{"formula": "CuRu4Nb3", "sg": "I4/mmm, tetragonal", "xc": "r2SCAN", "ρλ along the worst axis [×10⁻¹⁶ Ω m²]": 30.1}
{"formula": "TiPbRbCl6", "sg": "P1, triclinic", "xc": "r2SCAN+U+rVV10 shifted to the HSE06 gap", "theoretical energy difference ΔE (absorption onset minus band gap) [eV]": 0.18, "lowest photon energy with direct absorption coefficient α_dir ≥ 10 μm⁻¹ [eV]": 4.58, "coefficient of direct absorption for 589 nm light [per μm]": 0.00, "limiting efficiency of a 0.5-micrometre-thick solar cell based on the direct absorption spectrum [%]": 2.7}
{"formula": "marinite Li2FeS2O8", "xc": "r2SCAN+U", "maximum local spin magnetic moment μ_spin within a sphere [μB]": 3.52, "mean spin splitting ⟨ΔEs⟩ of the filled bands (topmost 1 eV) [eV]": 0.004, "average spin splitting within 1 eV above the conduction band minimum [eV]": 0.003, "energy of the lowest competing magnetic order relative to the lowest altermagnetic order [meV per magnetic atom]": 1.3, "experiment": "ordered moment 3.23 μB (for Fe, 1.85 K, neutron powder diffraction)"}
{"formula": "RuCs3F6", "sg": "C2/m, monoclinic", "xc": "r2SCAN", "main component Vzz of the EFG tensor at Ru [×10²¹ V/m²]": 19.6, "ηQ(Ru)": 0.62, "absolute value of the nuclear quadrupole coupling constant of ruthenium [MHz]": 218, "highest Ru NQR frequency [MHz]": 61.4}